Calculated properties

formula  symmetry  case  theory  volume [Å³ per atom]  experiment
MoPt2Ni2  C2/m  -  mBEEF  13.0  -
IrCuAl2  Fm-3m  -  HSE06 hybrid DFT  13.4  -
orthorhombic KNbO3  -  +1.6% biaxial strain in the (010) plane  optB88-vdW  13.6  unstrained KNbO3 (Amm2): volume = 12.94 Å³/atom (diffraction)
Sr2Au  Fm-3m  -  SevenNet-0 (machine-learned potential)  38.1  -
In2Te  R-3m  at 6 GPa  GGA-PBEsol  26.0  -
ordered Cd0.5Zn0.5Se0.25S0.75  C2  -  GGA-PBEsol  22.5  -
Ta2Pb  I4/mmm  -  HSEsol  19.2  -
γ′-TiCo3  -  -0.75% biaxial strain in the (001) plane  MEAM (force field)  11.6  unstrained TiCo3 (Pm-3m): volume = 11.38 Å³/atom (diffraction)
LiMgTlO3  Imm2  -  r2SCAN meta-GGA  11.1  -
ScIr2Ga  Fm-3m  +1% biaxial strain in the (110) plane  SevenNet-l3i5 (machine-learned potential)  15.6  -
cubic CdSe  F-43m  -  optB88-vdW  29.6  CdSe (P63mc): volume = 28.05 Å³/atom (diffraction)
ordered BeS0.5Se0.5  P-4m2  at 3 GPa  PET-OMat-S+D3(BJ) (machine-learned potential)  14.8  -
Sb3GaP4  P3m1  -  r²SCAN+D4+SOC  29.6  -
Mg3Si2  P4/mbm  -  GGA-PBEsol  18.9  -
BeSiP2  I-42d  -  HSE06 hybrid DFT  16.5  -
KNaCdO2  C2/m  -  HSE06 hybrid DFT  17.3  -